First-principles data

In2ScGaAl4N8 (space group Cm, No. 8) by DFT-PBE → atomic volume 12.6 Å^3/atom
Mg2CdZnO4 (space group P3m1), (11-20) surface, 8.2 Å film by PBE+D3(BJ) (remark: doubtful: it includes the strain energy of another functional's geometry) → surface energy γ 1.29 J/m²
Fe2Ga3Al3 (space group P2/m, No. 10), neutral gallium vacancy (site 1 of 3), 32-atom cell, μ_i = μ_i(pure element) by DFT-PBE → E_form 2.53 eV
A-type Y2O3 (space group P-3m1), (0001) surface, 17.3 Å film by BLYP → ionization potential (IP) 5.95 eV
ZrTi2N3 (10-10) surface (space group P-3m1, No. 164), 5.4 Å thick layer by DFT-PBE → nearest-neighbor distance averaged over all atoms 1.959 Å, slab thickness between the outermost nuclei 4.180 Å, shortest interatomic distance d_min 1.923 Å
Pb2SeTe (space group R-3m), (11-20) surface, 4.4 Å film by DFT-PBE → ionization potential (IP) 4.69 eV
Ga3AlAs4 (11-20) surface (space group R3m, No. 160), 4.0 Å thick layer by DFT-PBEsol → surface energy γ 0.59 J/m²
CaMgHf2P4 (space group P4/mmm, No. 123), gold-on-magnesium substitution, 1 of 8 replaced by DFT (r2SCAN) → electronic DOS in a window of about ±0.4 eV centered on the Fermi energy 0.206 states/eV per atom
P-copper tungsten sulfide, freestanding sheet, 4L by PBE+D3(BJ) → nearest-neighbor distance averaged over all atoms 2.261 Å, thickness between the outermost atoms 17.85 Å, mean interlayer d-spacing 5.080 Å
WZ indium(III) phosphide by DFT-PBE → atomic volume 26.4 Å^3/atom; vs lab value: InP (F-43m): volume = 25.41 Å³/atom (diffraction)
InGa2AlSb4 (space group Cm) by DFT-PBE → lattice parameter along the a axis 14.83 Å, lattice parameter b 4.471 Å, cell parameter along the c axis 7.746 Å, density 5.045 g cm⁻³, nearest-neighbor distance averaged over all atoms 2.709 Å, conventional unit cell angle β 100.0 °
TaWMo2 (space group P2/m) by PET-OMat-S (machine-learned potential) → bulk modulus B 249 GPa
Sb4Se3Te2S (space group Cm) by PBE+D3(BJ) → atomic volume 27.6 Å^3/atom
Al4AsSb3 (space group Cm, No. 8), neutral antisite antimony on the arsenic sublattice, 32-atom simulation cell by DFT (LDA) → calculated maximum bandgap in the neighbourhood of the Fermi energy 0.913 eV, calculated ε(lowest unoccupied) − ε(highest occupied) 0.913 eV
NbOBrI (space group C2), sheet, 1 layer by PBE+D3(BJ) → nearest-neighbor distance averaged over all atoms 2.292 Å, thickness between the outermost atoms 4.219 Å, lattice parameter along the a axis 3.883 Å, lattice parameter b 7.300 Å
WReO6 (space group P4/mmm, No. 123), tantalum-on-tungsten substitution, 1 of 4 replaced by DFT-PBE (remark: doubtful: it includes the strain energy of another functional's geometry) → energy of substitution -1.55 eV